{"compound": "Ca2AgBiS4", "space_group": "P2/m", "method": "optPBE-vdW", "calculated band gap [eV]": 1.18}
{"compound": "CaZnSe2", "space_group": "I-42d", "method": "PBEsol0", "calculated band gap [eV]": 3.22}
{"compound": "MgCdY6Zn4", "space_group": "P4/mmm", "method": "HSE06 hybrid DFT", "calculated band gap [eV]": 0.00}
{"compound": "BaSrPd2Rh4In8", "space_group": "P2/m", "method": "r2SCAN meta-GGA", "calculated band gap [eV]": 0.00}
{"compound": "Mn5Co", "space_group": "P-62m", "system": "under +1.5% shear between [0001] and [11-20]", "method": "r2SCAN meta-GGA", "calculated band gap [eV]": 0.00}
{"compound": "Rh8Li3ZnGe4", "space_group": "I4/mmm", "method": "DFT (PBEsol)", "calculated band gap [eV]": 0.00}
{"compound": "8H-silicon carbide", "system": "under +3.6% shear between [11-20] and [1-100]", "method": "r2SCAN meta-GGA", "calculated band gap [eV]": 1.81, "experiment": "unstrained SiC (8H, P63mc): band gap 2.86 eV (indirect, exciton gap)"}
{"compound": "C14H12N2Te4", "space_group": "P-1", "system": "external pressure of 2 GPa", "method": "r2SCAN+D3(BJ)", "calculated band gap [eV]": 0.00}
{"compound": "Co2Ru4Ni6Cu3", "space_group": "C2/m", "system": "-0.75% uniaxial strain along [010]", "method": "HSE12", "calculated band gap [eV]": 0.00}
{"compound": "VRu3", "space_group": "I4/mmm", "method": "DFT (PBEsol)", "calculated band gap [eV]": 0.00}
{"compound": "Hf3ZrS8", "space_group": "C2/m", "method": "r2SCAN50", "calculated band gap [eV]": 4.20}
{"compound": "Co3Pt4Cu5", "space_group": "P3m1", "system": "-0.75% uniaxial strain parallel to [11-20]", "method": "HSE06 hybrid DFT", "calculated band gap [eV]": 0.00}
{"compound": "Cu2CdGeS3Se", "space_group": "Cm", "method": "DFT (PBEsol)", "calculated band gap [eV]": 0.24}
{"compound": "HfOSe", "space_group": "P4/nmm", "system": "-1.5% biaxial strain in the (110) plane", "method": "WC", "calculated band gap [eV]": 0.69}
{"compound": "MgCd2Te3", "space_group": "Cc", "system": "+0.5% uniaxial strain parallel to [010]", "method": "MN12-SX", "calculated band gap [eV]": 2.07}
{"compound": "PdPbS4", "space_group": "P2/m", "method": "rev-vdW-DF2", "calculated band gap [eV]": 0.00}
{"compound": "PdPt5", "space_group": "C2/m", "system": "on the lattice of CoPt5", "method": "r2SCAN meta-GGA", "calculated band gap [eV]": 0.00}
{"compound": "SnCd3SeTe3", "space_group": "R3m", "method": "PBE0", "calculated band gap [eV]": 1.61}
{"compound": "cubic triniobium tin", "system": "+1.6% uniaxial strain parallel to [001]", "method": "HSE06 hybrid DFT", "calculated band gap [eV]": 0.00, "experiment": "unstrained Nb3Sn (A15, Pm-3n): band gap 0 eV (a metal, no gap)"}
{"compound": "AgSb2Se4", "space_group": "R-3m", "system": "lattice fixed to that of AgSb2Te4", "method": "DFT-LDA", "calculated band gap [eV]": 0.00}
{"compound": "AlMo3", "space_group": "Fm-3m", "method": "HSE06 hybrid DFT", "calculated band gap [eV]": 0.00, "experiment": "AlMo3 (Pm-3n): band gap 0 eV (a metal, no gap)"}
{"compound": "YMn3Zn9", "space_group": "C2/m", "method": "HSE06 hybrid DFT", "remark": "not the ground state", "calculated band gap [eV]": 0.00}
{"compound": "In3GaAs3Sb", "space_group": "Amm2", "method": "M08-HX", "remark": "doubtful: differences from other cells or methods may come from unequal k-meshes, smearings or other settings", "calculated band gap [eV]": 2.77}
{"compound": "SiO2 (silicon dioxide)", "space_group": "P2_1", "system": "under +3% shear between [100] and [010]", "method": "HSE06 hybrid DFT", "calculated band gap [eV]": 7.39, "experiment": "unstrained SiO2 (quartz, P3121): band gap 9.0 eV (approximate)"}